First-principles data

Sc2GaCu3O6 (space group C2/m) / r2SCAN meta-GGA / volume 12 Å³/atom
purple plague (AuAl2), ε_biax = -1.5% in the (111) plane / DFT (PBEsol) / volume 18 Å³/atom [expt.: unstrained AuAl2 (Fm-3m): volume 18.00 Å³/atom (diffraction)]
Rb2KTcO4 (space group I-4, tetragonal) / HSE06 hybrid DFT / calculated smallest direct gap 2.610 eV
Sr2Ca2Pb2P2BiSb (space group Cm, monoclinic) / DFT (PBEsol) (remark: doubtful: the gap is so narrow that the bands may be inverted) / hole mass (harmonic mean over directions) 0.633 m_e
Cs3Au2I (space group Immm, orthorhombic), -1% strain applied along the [001] axis / PET-OMat-S (machine-learned potential) (remark: without LO-TO splitting) / highest zone-center phonon 70 cm-1
Sn4TiS4Se6 (space group P3m1), at 4 GPa / rVV10 (remark: without LO-TO splitting) / highest zone-center phonon 321 cm-1
MgCdZr2Zn2 (space group Imma, orthorhombic) / r2SCAN meta-GGA / density of states within about 0.4 eV of the Fermi level 0.508 states/eV per atom / highest zone-centre vibration of the computed cell 247.4 cm⁻¹ / energy of mixing from MgZrZn and CdZrZn in the P4/nmm structure -21.66 meV/atom
BeCuAuSiSe4 (space group I-4, tetragonal) / HSE06 hybrid DFT / volume 21 Å³/atom
Rb2AuCl (space group Cmcm, orthorhombic), +1.2% strain applied along the [010] axis / TM / energy relative to the unstrained cell 0.376 meV/atom / uniaxial stress, positive in tension 0.312 GPa
NaScRuH6 (space group F-43m) / r2SCAN meta-GGA / formation energy -0.5 eV/atom
YAuSe2 (space group R-3m, rhombohedral) / r2SCAN meta-GGA / density 6.072 g/cm³ / mean distance to the nearest neighbour 2.517 Å / lattice constant a 4.253 Å / lattice constant c 23.25 Å / mean distance from the Se site to its 4 nearest neighbours 2.748 Å
Cd4Zn2Se5Te (space group Cm, monoclinic) / BLYP+D3(BJ) / formation energy -0.5 eV/atom